[r2SCAN+rVV10] BaZnOTe (P63mc): formation energy = -1.9 eV per atom
[r2SCAN] Tb3CoO6 (Cmc21): formation energy = -3.2 eV per atom
[r2SCAN] Ni4 Sb2 Y1 (P42/mnm): formation energy = -0.4 eV per atom
[r2SCAN+rVV10] Cl3 I3 La2 (Cm): formation energy = -2.3 eV per atom
[r2SCAN] As1 Bi1 Pd5 (R-3), ISPIN = 1: formation energy = -0.2 eV per atom
[r2SCAN+rVV10] Cl1 Cr1 Cs1 O3 (Pnma): formation energy = -2.0 eV per atom
[HSE06] aragonite (CaCO3): formation energy = -2.3 eV per atom; vs measured: formation enthalpy = -1207.1 kJ/mol (aragonite)
[r2SCAN] LuAP (LuAlO3): formation energy = -3.6 eV per atom
[r2SCAN] Ag5 Cd7 K1 (Imm2): formation energy = -0.1 eV per atom
[LDA] Ac4 Ge1 Te3 (Cmmm): formation energy = -1.4 eV per atom
[r2SCAN+rVV10] Cd1 Se1 Te4 Zn4 (Imm2): formation energy = -0.6 eV per atom
[r2SCAN] Ni7 Zn1 (Fm-3m): formation energy = -0.1 eV per atom
[r2SCAN] O4 Pr2 Pt1 (Cmce): formation energy = -2.7 eV per atom
[r2SCAN+U] Ba1 Fe12 O19 (P63/mmc): formation energy = -1.8 eV per atom
[HSE06] Al3 Ca3 O14 Sb1 Si2 (P321): formation energy = -2.9 eV per atom
[r2SCAN] Ba4 Ir3 O10 (Cmce): formation energy = -2.0 eV per atom
[HSE06] Li4 O5 W1 (I4): formation energy = -2.2 eV per atom
[r2SCAN] Ca1 La1 Ni2 Pb2 (P-3m1): formation energy = -0.4 eV per atom
[r2SCAN+D4] BiScTe3 (R3m): formation energy = -0.8 eV per atom
[r2SCANh] Ag4In4PoO4(SeO4)7 (Cm): formation energy = -0.8 eV per atom
[r2SCAN+rVV10] O4 Ti1 V2 (Fd-3m): formation energy = -2.8 eV per atom
[r2SCAN] Au1 In4 Pt2 (R-3m): formation energy = -0.5 eV per atom
[r2SCAN+rVV10] As4 Se3 (R-3m): formation energy = -0.1 eV per atom
[r2SCAN] Co1 Sc2 (I4/mcm): formation energy = -0.1 eV per atom; vs measured: formation enthalpy = -80.09 kJ/mol (powder, direct synthesis calorimetry)